Simulation summary

We ran MACE-MPA-0 (machine-learned potential) on Fe6CoNi5 (space group P4/mmm) and found that its shear modulus (VRH average) is 75.58 GPa, its E_Hill is 197.2 GPa, its elastic tensor component C11 is 210.6 GPa, its elastic tensor component C12 is 147.1 GPa, its elastic tensor component C13 is 133.3 GPa and its elastic tensor component C33 is 273.4 GPa.
As measured, Pd2Si (P-62m) has a volume of 13.94 Å³/atom (diffraction). We ran PBEsol on dipalladium silicide (space group Pnma) and found that its volume is 14.0 Å^3/atom.
As measured, GaN (P63mc) has an electron mass of 0.2 m_e. When gallium mononitride (space group P6₃/mmc) is calculated with LDA (VWN), the effective mass of electrons is 0.20 m_e.
When Ge₂BiTaO₆ (space group Amm2) is calculated with PBEsol (remark: doubtful), the hole eff. mass (directional harmonic avg.) is 2.099 m_e.